Calculated properties

compound  space group  case  method  remark  result  expt.
Co4NiCu3  #166  at 5 GPa  PBEsol+DMFT  -  largest local d moment surviving at long times in the paramagnet 0.879 μ_B; largest unscreened (instantaneous) d-shell local moment 1.607 μ_B; QP mass enhancement 2.334  -
Ti2CrN  #160  -  optPBE-vdW  -  cell volume per atom 12.7 Å³/atom  -
CsRbLi2GeO4  #2  keeping the CsRbLi2SiO4 lattice  DFT (r2SCAN)  -  electron effective mass m* 0.43 m₀  -
BeCd5Te6  #156  -  DFT (r2SCAN)  -  computed energy gap 1.34 eV  -
γ-nitrogen (N)  -  at 4 GPa  DFT (LDA)  -  computed lowest direct bandgap 6.241 eV  N2 (Pa-3): optical gap = 8.5 eV (film, 6 K, VUV absorption)
LuMnOTe2  C2/m  -  PBEsol+SOC  -  mean density of states in a window of roughly ±0.2 eV centred on E_F 0.366 states/eV per atom; maximum atom-resolved spin moment 3.938 μ_B; maximum on-site orbital magnetic moment (absolute value) 0.068 μ_B  -
cubic Laves phase ZrCo2  -  (001) biaxial strain, ε = +0.5%  MACE-MPA-0 (machine-learned potential)  without LO-TO splitting  maximum zone-center phonon frequency (no LO-TO splitting) 276 1/cm  -
BiNi2GaO6  #146  (11-20) biaxial strain, ε = -3.6%  PBEsol+DMFT  -  largest local d moment surviving at long times in the paramagnet 1.757 μ_B; largest unscreened (instantaneous) d-shell local moment 1.842 μ_B  -